DFT results

r²SCAN predicts that orthorhombic MnCuP (space group Pnma) has a Pugh's ratio B/G of 2.17, a longitudinal sound velocity v_L of 5.16 km s⁻¹, a transverse acoustic velocity of 2.76 km s⁻¹, an average speed of sound of 3.08 km s⁻¹, a Θ_D of 386 K and a minimum lattice thermal conductivity of 1.0 W/m-K.
r²SCAN gives orthorhombic V12GaSn3 (space group Pmmm) a number of electrons in occupied 3d states per V atom of 4.0, a DOS-weighted average of E − E_F over occupied V 3d states of -1.49 eV, a number of electrons in occupied 4s states per Ga atom of 1.2, a DOS-weighted average of E − E_F over occupied Ga 4s states of -7.12 eV, a number of electrons in occupied 4p states per Ga atom of 2.8 and a DOS-weighted average of E − E_F over occupied Ga 4p states of -2.69 eV.
r2SCAN shifted to the HSE06 gap gives trigonal SrRuTeO6 (space group P312) a refractive index in the long-wavelength limit of 2.14, an electronic part of the relative permittivity (ε_el) of 4.58, an index of refraction at 589 nm of 2.50, a birefringence in the long-wavelength limit of 0.342, a refractive-index anisotropy at 589 nm of 0.842 and an E_onset (direct absorption, α = 1/μm) of 2.00 eV.
r²SCAN predicts that tetragonal Sc4AuZn3 (space group P4/mmm) has an ω_p of 3.21 eV, an RMS Fermi velocity of 3.76 ×10⁵ m/s, a figure of merit ρ_0λ of 19.4 ×10⁻¹⁶ Ω m², a lowest free-carrier plasma energy of 3.12 eV, a maximum Drude plasma frequency of 3.38 eV and a ρλ along the most favorable axis of 18.9 ×10⁻¹⁶ Ω m².
r²SCAN predicts that orthorhombic K2CdO2 (space group Pbcn) has an atomic volume of 19.1 Å³ per atom. When it is measured, the volume is 19.20 Å³/atom (diffraction).
r2SCAN+rVV10 predicts that orthorhombic CsZnPuSe3 (space group Cmcm) has an electron effective mass along the c axis of 1.9 mₑ and an a-axis electron effective mass of 5.6 mₑ.
r²SCAN predicts that tetragonal FeCoIr (space group I4mm) has a ⟨q_Bader⟩(Fe) of 0.57 e, a ⟨q_Bader⟩(Co) of 0.18 e and a ⟨q_Bader⟩(Ir) of -0.76 e.
r²SCAN gives Ca6As3O2 (space group I4/mmm) an unscreened intraband plasma energy of 1.93 eV, an unscreened plasma energy (minimum over polarisation directions) of 1.57 eV, a lowest plasmon energy of 1.17 eV, an optical transparency window width ΔE above the plasmon of 1.31 eV, a solar absorptance of an opaque sample of 76 % and a visible light transmittance of a 10 nm film of 91 %.